DFT-LDA gives ordered MgSn0.25Ge0.25Si0.5O3 (space group P1) ((100) in-plane biaxial strain of -1%) (remark: doubtful) a harmonic average of the effective mass of holes over crystal directions of 4.029 mₑ.
DFT (PBEsol) predicts that a two-dimensional (2D) nanosheet of MgO has an ionization energy of 5.0 eV.
DFT (PBE) predicts that zinc blende HfC (space group F-43m) has a νH of 0.420. Experiment gives HfC (cubic, Fm-3m) a Poisson's ratio of 0.18.
HSE06@PBE predicts that α-LiH2N has a calculated bandgap of 4.8 eV.
DFT (PBE) predicts that Ga2AsSb (space group P-4m2) (on the lattice of In2AsSb) (remark: doubtful) has a polycrystalline shear modulus in the Voigt-Reuss-Hill approximation of 21.11 GPa, an E_Hill of 43.49 GPa, a C11 of 44.75 GPa, a C12 of -3.92 GPa, a C13 of 4.85 GPa and a C33 of 37.70 GPa.
r2SCAN+rVV10 predicts that Sn2InCo (space group P-6m2) (remark: doubtful) has a DOS near EF (about ±0.2 eV) of 0.671 states/eV per atom.
PBE0 gives alpha-SmB3O6 a net magnetic moment μ of 0.5 μ_B/atom.
DFT (PBE) predicts that HfGeSi2O8 (space group I-4m2) ((001) in-plane biaxial strain of -0.8%) has a strain perpendicular to the (001) plane of 0.609 %.
DFT (PBE) gives Sn3KP3 (space group Pnma) (-1.2% uniaxial deformation along [010]) (remark: doubtful) an energy difference ΔE with respect to the unstrained lattice of 0.849 meV per atom.
DFT-LDA gives ZrSi5N8 (space group I-4) an atomic volume of 10 Å^3/atom.
DFT (PBE) gives PtNi (space group R-3m) a DOS near EF (about ±0.2 eV) of 1.406 states/eV per atom, a mean carrier speed at the Fermi energy of 3.423 10⁵ m/s, a spin polarization near the Fermi level of -64.65 % and a maximum local spin moment of 0.814 μB. Measurements on Ni0.5Pt0.5 (alloy, Fm-3m) find an ordered moment of 0.28 μB (for Ni, magnetic diffuse neutron scattering).
DFT-LDA predicts that SnSi5 (space group P3m1) (at the lattice parameters of GeSi5) has a DOS near EF (about ±0.2 eV) of 0.117 states/eV per atom.